DFT results

formula  symmetry  system  method  remark  result  measured
Ca<sub>2</sub>VO<sub>4</sub>  I-42d, No. 122  ferromagnetically ordered  MS2  -  lowest photon energy hν with α ≥ 10 μm⁻¹ 4.218 eV; reflectance at 589 nm 11.86 %; index of refraction at 589 nm 2.050; optical constant k at λ = 589 nm 0.024; index of refraction at 193 nm 1.961; optical constant k at λ = 193 nm 0.974  -
Zr<sub>2</sub>Ta<sub>2</sub>C<sub>3</sub>  C2/m, No. 12  -  DFT-PBEsol  -  formation energy from the elements -0.83 eV/atom  -
CsAg2PS4  I-42m  -  DFT (LDA)  doubtful: it includes the strain energy of another functional's geometry  formation energy from the elements -0.54 eV/atom  -
W<sub>3</sub>Se<sub>4</sub>STe  Cm, No. 8  P = 1 GPa  DFT (LDA)  -  mean atomic volume 19.8 Å^3/atom  -
Ca2Co2O5  P4/mmm  -  PBEsol+SOC  not the ground state; doubtful  total magnetic moment per atom 0.33 Bohr magnetons per atom  -
Pt<sub>8</sub>AgAu  P2/m, No. 10  -  EAM (force field)  -  mean atomic volume 15.3 Å^3/atom  -
HfSnW<sub>2</sub>O<sub>10</sub>  Cm, No. 8  -  TM  doubtful: it includes the strain energy of another functional's geometry  formation energy from the elements -2.22 eV/atom  -
Nb<sub>2</sub>CS<sub>2</sub>  R-3m, No. 166  -  rev-vdW-DF2  -  mean atomic volume 15.8 Å^3/atom  volume = 15.76 Å³/atom (diffraction)
La<sub>2</sub>Au<sub>2</sub>CuPt<sub>3</sub>  Cm, No. 8  -1.2% biaxial strain parallel to (001)  DFT-PBEsol  -  calculated bandgap 0.00 eV  -
MnFeNi<sub>6</sub>  P4/mmm, No. 123  -  DFT-PBEsol  -  formation energy from the elements -0.09 eV/atom  -
Cs<sub>2</sub>Ag<sub>2</sub>ZrSe<sub>4</sub>  C222, No. 21  C222 site ordering, fraction of unlike pairs = 50%  DFT-HSE06  -  mean atomic volume 31.8 Å^3/atom  -
MgCu<sub>2</sub>TiTe<sub>4</sub>  I-42m, No. 121  -  WC  -  formation energy from the elements -0.24 eV/atom  -
RuO<sub>4</sub>  C2/c, No. 15  P = 2 GPa  HSE06+D3  -  mean atomic volume 14.3 Å^3/atom  -
BaCaZr<sub>2</sub>O<sub>6</sub>  Amm2, No. 38  -  DFT-PBEsol  -  mean atomic volume 14.3 Å^3/atom  -
CsAu  Pm-3m, No. 221  P = 2 GPa  rSCAN  -  mean atomic volume 35.2 Å^3/atom  CsAu (Pm-3m) at ambient pressure: volume = 38.71 Å³/atom (diffraction)
PtSe  R-3m, No. 166  -  r2SCAN+rVV10  -  formation energy from the elements -0.32 eV/atom  -
BaIr<sub>2</sub>B<sub>2</sub>  I4/mmm, No. 139  -  MS2  -  calculated bandgap 0.00 eV  -
Mo<sub>5</sub>CrN<sub>6</sub>  C2/m, No. 12  -  DFT-PBEsol  -  DOS within ~0.4 eV of E<sub>F</sub> 0.580 states/eV per atom; spin polarization near E<sub>F</sub> 13.22 %; maximum local spin moment 2.330 Bohr magnetons  -
CoAu<sub>5</sub>  P4/mmm, No. 123  +1.5% biaxial strain parallel to (001)  PBEsol+DMFT  -  calculated bandgap 0.00 eV  -
As<sub>4</sub>Se<sub>2</sub>S<sub>3</sub>  C2/c, No. 15  -  rev-vdW-DF2  doubtful  optical constant k at λ = 589 nm 1.576  -
CuPdAgIn  Pmm2, No. 25  -  DFT-PBEsol  -  mean atomic volume 15.7 Å^3/atom  -
OsHBr<sub>2</sub>Cl<sub>4</sub>  C2/m, No. 12  -3% biaxial strain parallel to (100)  r2SCAN+D3(BJ)  -  maximum local spin moment 1.989 Bohr magnetons; strain energy E<sub>s</sub> 5.764 meV/atom; half-trace of the in-plane stress tensor (compression negative) -1.259 GPa  -
Ta<sub>2</sub>Nb<sub>2</sub>Ru<sub>5</sub>Co  Cm, No. 8  Cm site ordering, fraction of unlike pairs = 80%  DFT-HSE06  -  DOS within ~0.4 eV of E<sub>F</sub> 0.313 states/eV per atom  -
MgAg2F8  I422  -  DFT-HSE06  -  mean atomic volume 13.2 Å^3/atom  -
Ta<sub>4</sub>CO<sub>2</sub>N  P4/mmm, No. 123  -  DFT-r2SCAN  -  formation energy from the elements -1.13 eV/atom  -
Lu<sub>3</sub>CuGeS<sub>7</sub>  P6<sub>3</sub>, No. 173  P = 10 GPa  DFT-HSE06  -  dilatation ΔV/V -11.07 %  -
CoOF  P4<sub>1</sub>2<sub>1</sub>2, No. 92  magnetic moments in a 90° spiral  DFT-r2SCAN  -  maximum local spin moment 1.871 Bohr magnetons; relative energy vs. the run started with all spins parallel -57.09 meV per Co atom  -
BaAg<sub>2</sub>GeSe<sub>4</sub>  I-42m, No. 121  -  PET-MAD-S 1.6 (machine-learned potential)  -  formation energy from the elements -0.85 eV/atom  -
Ba<sub>2</sub>CaSe<sub>3</sub>  P-3m1, No. 164  same cell size and shape as Ba<sub>2</sub>CaS<sub>3</sub>  r2SCAN0  -  calculated direct gap E<sub>g</sub>,dir 3.900 eV  -
Ba<sub>2</sub>BiCl  R-3m, No. 166  -  DFT-HSE06  -  formation energy from the elements -1.70 eV/atom  -
Nb8Rh  Fmmm  -  MACE-MPA-0 (machine-learned potential)  -  formation energy from the elements -0.13 eV/atom  -
Ca<sub>2</sub>PdAu<sub>3</sub>In<sub>2</sub>  P3m1, No. 156  P = 1 GPa  DFT-r2SCAN  -  mean atomic volume 21.5 Å^3/atom  -